Formula & Symmetry & System & Theory & Remark & Computed bandgap energy [eV] & measured \\
\hline
Hf$_3$MoSi$_2$ & P2/m & - & r²SCAN & - & 0.00 & - \\
WMo$_2$Se$_2$Te$_4$ & P-6m2 & -4.5% (0001) biaxial strain, out-of-plane dimension fixed & DD-PBE0 & - & 0.57 & - \\
KInO$_2$ & P6$_3$/mmc & - & AK13 & - & 3.73 & - \\
LiYPdGe & F-43m & constrained to the LiYPdSn lattice & HSE12s & - & 0.30 & - \\
Ba$_2$SrCaAg & P4/mmm & - & HSE & - & 0.00 & - \\
In$_3$Al$_4$Sb$_7$ & R3m & - & HSE & - & 1.23 & - \\
ordered TaAs$_{0.4}$P$_{0.6}$ & P-6m2 & - & HSE & - & 0.00 & - \\
ordered Ca$_2$SiSe$_{3.5}$S$_{0.5}$ & Pm & (100) plane strained biaxially by +1.6% & HSE & - & 3.38 & - \\
ordered Hg$_{0.25}$Zn$_{0.75}$S$_{0.5}$Te$_{0.5}$ & P3m1 & - & WC & - & 0.00 & - \\
Ba$_2$Cu$_2$HfSe$_4$S & Cm & - & DFT-LDA & doubtful: the gap is so narrow that the bands may be crossed or inverted & 0.02 & - \\
Zr$_2$VC$_3$ & I4/mmm & constrained to the Zr$_2$TiC$_3$ lattice & GGA-PBEsol & - & 0.00 & - \\
NbV3Ni8 & Immm & +0.5% biaxial strain in the (001) plane & r²SCAN & - & 0.00 & - \\
ordered In$_{0.75}$Al$_{0.25}$P$_{0.5}$Sb$_{0.5}$ & Cmm2 & constrained to the In$_3$AlP$_2$As$_2$ lattice & HSE & - & 1.08 & - \\
CaScRh2 & P4/mmm & on the lattice of CaYRh2 & DFT-LDA & - & 0.00 & - \\
ScNiPdIn & F-43m & - & r²SCAN & - & 0.00 & - \\
ZnSiSe$_3$ & R-3 & - & HSE06+D3(BJ) & - & 1.52 & - \\
MgSnN$_2$ & I-42d & +2% uniaxial deformation along [100] & DSH & - & 2.40 & unstrained MgSnN2 (alloy, Fm-3m): band gap = 2.3 eV \\
BaLu2O3 & P-3m1 & - & DFT-LDA & - & 0.00 & - \\
CdSnPAs & I2$_1$2$_1$2$_1$ & (100) plane strained biaxially by -1% & HSE & - & 0.75 & - \\
Li$_2$AlF$_5$ & P4/mmm & - & sX-LDA & doubtful: the cell isn't fully relaxed & 8.48 & - \\
ordered In$_{0.2}$Ga$_{0.6}$Al$_{0.2}$Sb & R3m & - & optB88-vdW & - & 0.00 & - \\
Ge4STe3 & R-3m & - & HISS+SOC & - & 0.37 & - \\
ZrAuGa$_2$ & P4/mmm & - & HSE & - & 0.00 & - \\
rock salt HfC & Fm-3m & +3% (111) biaxial strain, out-of-plane dimension fixed & HSE & - & 0.00 & - \\